First-principles data

ZrTeHI (space group R3m, #160)
functional: r2SCAN+rVV10+SOC
computed E_g (direct): 1.752 eV

PuGe (space group Pnma, #62)
functional: DFT-LDA
DOS near E_F (about ±0.4 eV): 2.467 states/eV per atom
spin polarization around the Fermi energy: 75.98 %
maximum local spin moment: 4.893 μB

Hf2Mn2Zn (space group Immm, #71)
functional: r²SCAN
density: 11.15 g cm⁻³
mean distance to the closest neighbouring atom: 2.422 angstrom
a-axis lattice constant: 3.980 angstrom
b-axis lattice constant: 5.162 angstrom
c: 7.715 angstrom
mean distance d_avg of the 10 nearest atoms from the Mn site: 2.670 angstrom

U2CoS5 (space group C2/c, #15)
functional: HSE
magnetic moment per atom: 0.62 Bohr magnetons per atom

C7H8O2S (space group P-1, #2)
functional: HSE06+D3
CBM effective mass: 2.71 m0

Y2C3N6 (space group R-3c), +2.4% biaxial strain in the (0001) plane
functional: PET-OMat-S (machine-learned potential)
E_strain: 5.282 meV atom⁻¹
average in-plane stress (tensile positive): 2.112 GPa

SrCu2O2 (space group I41/amd)
functional: r²SCAN
CBM effective mass: 0.53 m0

Ni3Al3Si (space group R-3m)
functional: PET-OMat-S (machine-learned potential)
bulk elastic modulus: 147 GPa

C2H8MgN2O4Te2 (space group P2_1/c, #14), at 8 GPa
functional: HSE06+D3
computed energy band gap: 3.21 eV

americium oxybromide (AmOBr) (space group P4/nmm, #129)
functional: rev-vdW-DF2
magnetic moment per atom: 2.00 Bohr magnetons per atom

KBaAs (space group F-43m, #216)
functional: HSE
computed E_g (direct): 1.963 eV
Hill-averaged shear modulus G_H: 12.07 GPa
polycrystalline Young's modulus (Hill): 30.96 GPa
elastic stiffness constant C11: 45.90 GPa
elastic stiffness constant C12: 12.69 GPa
elastic stiffness constant C44: 9.72 GPa

Cs2ThCl6 (space group Fm-3m)
functional: HSE
formation energy per atom: -2.31 eV atom⁻¹
experiment: Cs2ThCl6 (P-3m1): formation enthalpy = -2128 kJ/mol (298 K, solution calorimetry in hydrochloric acid)

ordered Ga0.375Al0.625P0.125As0.875 (space group R3m, #160), at 4.5 GPa
functional: r²SCAN
computed energy band gap: 1.49 eV

Y6Ga2O (space group Fm-3m, #225)
functional: TM
formation energy per atom: -0.91 eV atom⁻¹

Au2In2Bi (space group P3m1, #156)
functional: PET-OMAD-S (machine-learned potential)
average volume per atom: 24.6 Å^3/atom

CuIn2Bi (space group R3m, #160)
functional: GGA-PBEsol
average volume per atom: 24.0 Å^3/atom

TiBr2I2 (space group Cmmm, #65)
functional: HSE06+D3
average volume per atom: 33.8 Å^3/atom

Yb4P2O (space group I4/mmm, #139)
functional: GGA-PBEsol
average volume per atom: 20.0 Å^3/atom

Zn4P6N12S (space group I-43m)
functional: PBE0
computed energy band gap: 6.56 eV

Pb2SnCdTe4 (space group R3m, #160), R3m ordered phase, 10% dissimilar pairs
functional: MS-B86bl
remark: doubtful: it includes the strain energy of another functional's geometry
formation energy per atom: -0.32 eV atom⁻¹

Ti4MoCu3 (space group P4/mmm, #123), [100] axis strained uniaxially by -1.6%
functional: EAM (force field)
E_strain: 0.821 meV atom⁻¹
uniaxial stress (tension positive): -1.086 GPa

Au3Cu (space group I4/mmm, #139)
functional: SevenNet-0 (machine-learned potential)
elastic stiffness constant C11: 147.3 GPa
elastic stiffness constant C12: 148.3 GPa
elastic stiffness constant C13: 132.3 GPa
elastic stiffness constant C33: 159.7 GPa
elastic stiffness constant C44: 15.23 GPa

Ba2SnTe3 (space group C2/c), at 1.5 GPa
functional: GGA-PBEsol
average volume per atom: 37.5 Å^3/atom

Sr2CaIn2As4 (space group C2/m, #12)
functional: r²SCAN
orientationally averaged effective hole mass (harmonic average): 0.544 m0

C3H7PO2 (space group P-1, #2)
functional: r2SCAN+D3(BJ)
orientationally averaged effective hole mass (harmonic average): 2.485 m0

Sb2Se2Te (space group R-3m, #166), uniaxial strain ∥ [0001]: +2%, transverse dimensions constant
functional: B3LYP+SOC
computed energy band gap: 1.10 eV

cesium hexafluororhenate(IV) (Cs2ReF6) (space group P-3m1, #164)
functional: r²SCAN
maximum local spin moment: 2.568 μB

La3MnAlS7 (space group P63), no spin
functional: LDA+U
remark: doubtful: it includes the strain energy of another functional's geometry
energy referenced to the solution from a ferromagnetic initial guess: 2398 meV per Mn atom

Nb3W3Mo2 (space group Cmm2), +3% uniaxial strain along [100]
functional: HSE
DOS near E_F (about ±0.2 eV): 0.498 states/eV per atom

Pd2Cu2Ag3 (space group Cm, #8), biaxially strained by +3% in the (010) plane
functional: EAM (force field)
average volume per atom: 15.2 Å^3/atom

TiPdNiGa (space group F-43m, #216)
functional: DFT-LDA
formation energy per atom: -0.61 eV atom⁻¹

pseudobrookite Sc2TiO5
functional: rigid-ion Morse (force field)
lowest optical phonon frequency at Γ (imaginary shown as negative): 105.8 cm⁻¹